DFT results

Crystal; Symmetry; Case; Functional; Remark; Result; lab value
β-InSe; -; Bi_Se center, 1 in 16; HSEsol; -; "computed maximum gap around the Fermi energy 0.872 eV; computed ε(lowest unoccupied) − ε(highest occupied) 0.000 eV"; undoped InSe (P63/mmc): band gap 1.34 eV (single crystal, 17 K, optical absorption edge)
rhombohedral Ca2IP; R-3m; Se_I center, 25% Se; DFT-r2SCAN; -; "computed maximum gap around the Fermi energy 1.496 eV; computed ε(lowest unoccupied) − ε(highest occupied) 0.000 eV"; -
ZnHgS2; Cm; Cd substituting for Hg (site 2 of 2), 1 in 9; optB88-vdW; -; "computed maximum gap around the Fermi energy 0.582 eV; computed ε(lowest unoccupied) − ε(highest occupied) 0.582 eV"; -
zinc-blende MgSe; -; Fe_Mg center, 1 in 27; DFT-PBEsol; -; "computed maximum gap around the Fermi energy 1.211 eV; computed ε(lowest unoccupied) − ε(highest occupied) 0.000 eV"; undoped MgSe (zinc blende, F-43m): band gap 4.05 eV (300 K)
orthorhombic Al3As2P; Imm2; P_i^{0} center, 54-atom cell; DFT-r2SCAN; -; "computed maximum gap around the Fermi energy 0.553 eV; computed ε(lowest unoccupied) − ε(highest occupied) 0.000 eV"; -
monoclinic Ga3O6Sc; Cm; V_O^{0} center (next to 3 Ga), 30-atom cell; DFT-r2SCAN; -; "computed maximum gap around the Fermi energy 3.229 eV; computed ε(lowest unoccupied) − ε(highest occupied) 3.229 eV"; -
MoS2; -; Sb substituting for S in a sheet, 7.14% Sb; HSE03; -; "computed maximum gap around the Fermi energy 1.764 eV; computed ε(lowest unoccupied) − ε(highest occupied) 0.000 eV; M_tot per cell 1 μB; maximum local spin moment 0.165 μB"; -
orthorhombic Mg5O6Zn; Cmmm; V_Mg^{0} center (site 3 of 3), 24-atom cell; PBE0; doubtful: the moment doesn't fit the electron count, so bands are partly filled on this k-mesh; "computed maximum gap around the Fermi energy 4.405 eV; computed ε(lowest unoccupied) − ε(highest occupied) 0.000 eV; M_tot per cell 1.25 μB; maximum local spin moment 0.255 μB"; -
zinc-blende AsGa; F-43m; -; HSE06@PBE; -; "computed maximum gap around the Fermi energy 1.109 eV; computed ε(lowest unoccupied) − ε(highest occupied) 1.109 eV"; band gap 1.43 eV (sphalerite, at Γ)
trigonal BeO2Zn; P3m1; Cd_Zn center, 1 in 9; HSE06@PBE; -; "computed maximum gap around the Fermi energy 3.692 eV; computed ε(lowest unoccupied) − ε(highest occupied) 3.692 eV"; -
trigonal Bi3GeSbTe7; P3m1; -; HSE06@PBE; -; "computed maximum gap around the Fermi energy 0.528 eV; computed ε(lowest unoccupied) − ε(highest occupied) 0.528 eV"; -
ferroelectric LiNbO3; -; Li_Nb^{0} center, 40-atom cell; SCAN; -; "computed maximum gap around the Fermi energy 1.998 eV; computed ε(lowest unoccupied) − ε(highest occupied) 0.000 eV"; undoped LiNbO3 (R3c): optical gap 3.8 eV (single crystal, onset of fundamental absorption, approximate)
GeSiN2O; P21; neutral Li interstitial, 30-atom cell; DFT-PBE; -; "computed maximum gap around the Fermi energy 3.506 eV; computed ε(lowest unoccupied) − ε(highest occupied) 0.000 eV"; -
Ba2ScTaO6; P4/mmm; neutral O vacancy (next to 2 Sc), 30-atom cell; DFT-HSE06; doubtful: the moment doesn't fit the electron count, so bands are partly filled on this k-mesh; "computed maximum gap around the Fermi energy 2.542 eV; computed ε(lowest unoccupied) − ε(highest occupied) 0.000 eV; M_tot per cell 1.5 μB; maximum local spin moment 0.069 μB"; undoped Ba2ScTaO6 (Fm-3m): band gap 4.66 eV (powder, diffuse reflectance)
orthorhombic ordered W0.25Mo0.75S2; Pmm2; W_Mo^{0} center (site 2 of 3), 24-atom cell; HSE06@PBE; -; "computed maximum gap around the Fermi energy 1.356 eV; computed ε(lowest unoccupied) − ε(highest occupied) 1.356 eV"; -
rhombohedral ordered Mg0.6Zn0.4O; R-3m; V_Zn^{0} center, 40-atom cell; DFT-PBE; -; "computed maximum gap around the Fermi energy 3.068 eV; computed ε(lowest unoccupied) − ε(highest occupied) 0.000 eV"; -
Cu2GaAlS4; I-4; -; DFT-PBE; -; "computed maximum gap around the Fermi energy 1.126 eV; computed ε(lowest unoccupied) − ε(highest occupied) 1.126 eV"; -
orthorhombic ordered Sn0.5Ge0.5O2; Pmn2_1; -; DFT-PBEsol; -; "computed maximum gap around the Fermi energy 0.974 eV; computed ε(lowest unoccupied) − ε(highest occupied) 0.974 eV"; -
cubic BaSnO3; Pm-3m; Rb substituting for Ba, 1 in 7; vdW-DF-C09; -; "computed maximum gap around the Fermi energy 0.538 eV; computed ε(lowest unoccupied) − ε(highest occupied) 0.000 eV"; undoped BaSnO3 (perovskite, Pm-3m): band gap 3.1 eV
chalcopyrite CdGeP2; I-42d; In_Cd center, 12.5% In; rev-vdW-DF2; -; "computed maximum gap around the Fermi energy 0.592 eV; computed ε(lowest unoccupied) − ε(highest occupied) 0.000 eV"; undoped CdGeP2 (I-42d): band gap 1.8 eV
trigonal Na6OS5; P3; -; HSE06@PBE; -; "computed maximum gap around the Fermi energy 2.251 eV; computed ε(lowest unoccupied) − ε(highest occupied) 2.251 eV"; -
delafossite AgAlO2; R-3m; V_O^{0} center, 28-atom cell; DFT-PBEsol; -; "computed maximum gap around the Fermi energy 0.897 eV; computed ε(lowest unoccupied) − ε(highest occupied) 0.897 eV"; undoped AgAlO2 (3-layer polytype, R-3m): band gap 3.2 eV (powder, diffuse reflectance)
tetragonal Al2GaInN4; P-42m; Ga_In^{0} center, 32-atom cell; HSE06@PBE; -; "computed maximum gap around the Fermi energy 3.373 eV; computed ε(lowest unoccupied) − ε(highest occupied) 3.373 eV"; -
tetragonal F8Na3Pa; I4/mmm; V_F^{0} center, 24-atom cell; DFT-r2SCAN; -; "computed maximum gap around the Fermi energy 5.058 eV; computed ε(lowest unoccupied) − ε(highest occupied) 0.000 eV"; -
tetragonal ordered Cs0.5Li0.5Br; P4/nmm; -; RPBE; -; "computed maximum gap around the Fermi energy 4.462 eV; computed ε(lowest unoccupied) − ε(highest occupied) 4.462 eV"; -
In3Al5N8; Pm; neutral N vacancy (site 6 of 8), 32-atom cell; r2SCAN+D4; doubtful: the moment doesn't fit the electron count, so bands are partly filled on this k-mesh; "computed maximum gap around the Fermi energy 2.115 eV; computed ε(lowest unoccupied) − ε(highest occupied) 0.000 eV"; -
monoclinic Hf2O8TiV; Cm; -; MS2; -; "computed maximum gap around the Fermi energy 1.617 eV; computed ε(lowest unoccupied) − ε(highest occupied) 0.855 eV"; -
rhombohedral BaO3Ti; R3m; N_O center, 8.33% N; DFT-PBE; -; "computed maximum gap around the Fermi energy 1.570 eV; computed ε(lowest unoccupied) − ε(highest occupied) 0.000 eV"; undoped BaO3Ti (tetragonal perovskite): band gap 3.2 eV (approximate value)
antiperovskite Ca3PbO; Pm-3m; -; HSE06@PBE; -; "computed maximum gap around the Fermi energy 0.494 eV; computed ε(lowest unoccupied) − ε(highest occupied) 0.494 eV"; -
rhombohedral InS; R3m; -; DFT (LDA); -; "computed maximum gap around the Fermi energy 0.461 eV; computed ε(lowest unoccupied) − ε(highest occupied) 0.461 eV"; InS (Pnnm): band gap 1.9 eV (single crystal, 300 K, optical measurements)
orthorhombic ordered Mg0.25Zn0.75F2; Immm; V_Zn^{0} center (site 1 of 2), 36-atom cell; r2SCAN+D4; -; "computed maximum gap around the Fermi energy 5.210 eV; computed ε(lowest unoccupied) − ε(highest occupied) 0.000 eV"; -
Mg2Cd2STe3; Pmm2; In substituting for Cd (next to 4 Te), 1 in 8; HSE06+D3(BJ); -; "computed maximum gap around the Fermi energy 1.510 eV; maximum local spin moment 0.093 μB"; -